DFT results

With PBE, we obtain for IrRhPt2O8 in Immm, no. 71 a magnetization M of 0.05 μB/atom.
Calculations on CoPd in C2/m, no. 12 with r2SCAN yield a magnetization M of 1.18 μB/atom. In the lab, CoPd (Fm-3m) shows a saturation moment per atom of 1.16 μB (extrapolated to 0 K and infinite field, magnetic induction).
With optB86b-vdW, we obtain for TaTi2NbO8 in Pmmm, no. 47 a magnetization M of 0.10 μB/atom.
With PBE+D2, we obtain for FeAlF5 in Immm, no. 71 a magnetization M of 0.57 μB/atom.
With PBEsol, we obtain for VTaO4 in Pmma a magnetization M of 0.33 μB/atom.
Calculations on NdY in R-3m, no. 166 with PBE (remark: not the ground state) yield a magnetization M of 1.96 μB/atom.
With r2SCAN, we obtain for the cobalt aluminide (0 0 1) surface in C2/m, no. 12 (15.5 Å thick) a magnetization M of 0.47 μB/atom.
Calculations on the (11-20) surface of CoAl2 in P-3m1 (6.9 Å film) with PBEsol yield a magnetization M of 0.28 μB/atom.
With PBE, we obtain for rutile molybdenum dioxide a magnetization M of 0.67 μB/atom.
Calculations on a thin (010)-oriented layer of iron tetraboride (t ≈ 8 Å, outermost B atoms replaced with Ga) with PBEsol yield a magnetization M of 0.09 μB/atom.
Calculations on CoAuIn2 in Cmmm, no. 65 with LDA (remark: doubtful) yield a magnetization M of 0.11 μB/atom.
Calculations on 2H-vanadium ditelluride with rev-vdW-DF2 yield a magnetization M of 0.28 μB/atom.
With PBE, we obtain for europium selenide in Fm-3m, no. 225 a magnetization M of 3.50 μB/atom. Experiment gives EuSe (Fm-3m) a saturation moment per atom of 3.35 μB (powder, saturation magnetization extrapolated to 0 K).
Calculations on RuFe2Ni in P4/mmm with PBEsol yield a magnetization M of 1.28 μB/atom.
Calculations on MnInV2O8 in C2/m with PBEsol yield a magnetization M of 0.33 μB/atom.
With PW91, we obtain for Ti3VO8 in C2/m a magnetization M of 0.08 μB/atom.